DFT results

Formula; Space group; Case; Theory; Remark; Result; measured
Cr3Si-type V₃Ge; -; uniaxial strain ∥ [110]: +1%; HSE06; -; theoretical band gap 0.00 eV; unstrained V3Ge (Pm-3n): band gap 0 eV (a metal, no gap)
C₁₂H₈AgN₅O₃; C2, monoclinic; -; MACE-MPA-0 (machine-learned potential); doubtful: it includes the strain energy of another functional's geometry; formation energy -0.07 eV per atom; -
BaSnScNbO₆; R3m, rhombohedral; -; SevenNet-0 (machine-learned potential); without LO-TO splitting; highest zone-center phonon frequency 746 cm⁻¹; -
MgPd4Zn2Ga; Cmmm; -; PET-OMat-S (machine-learned potential); -; volume 14.9 Å³ per atom; -
Ba₂CuGe₂O₇; P4̄2₁m, tetragonal; -; r²SCAN; -; net magnetic moment 0.08 μB per atom; -
antiperovskite Ca₃SnO; Pm3̄m, cubic; +0.75% (110) biaxial strain; PBE0; -; volume 22.8 Å³ per atom; unstrained Ca3SnO (Pm-3m): volume 22.59 Å³/atom (diffraction)
Pb3TaSn2O9; P-3m1; -; vdW-DF; -; density of states within about 0.4 eV of the Fermi level 0.241 states/eV per atom; -
Mo₃Ir₂; P4/mmm, tetragonal; -; r²SCAN; -; formation energy -0.20 eV per atom; -
Zr₄Rh₄Sb₃As; P4̄3m, cubic; -; r²SCAN; -; volume 20.3 Å³ per atom; -
Mo₃Ga₄; Immm, orthorhombic; -; PBEsol; -; formation energy 0.03 eV per atom; -
Ba₂ScBiHf₂O₉; Cmmm, orthorhombic; -; r²SCAN; -; mean electron effective mass 0.66 electron masses; -
K₃BiAs₆Se₁₂; P3̄, trigonal; uniaxial strain ∥ [11̄00]: +1%; PBEsol; -; "energy relative to the unstrained cell 0.213 meV/atom; uniaxial stress, positive in tension 0.342 GPa"; -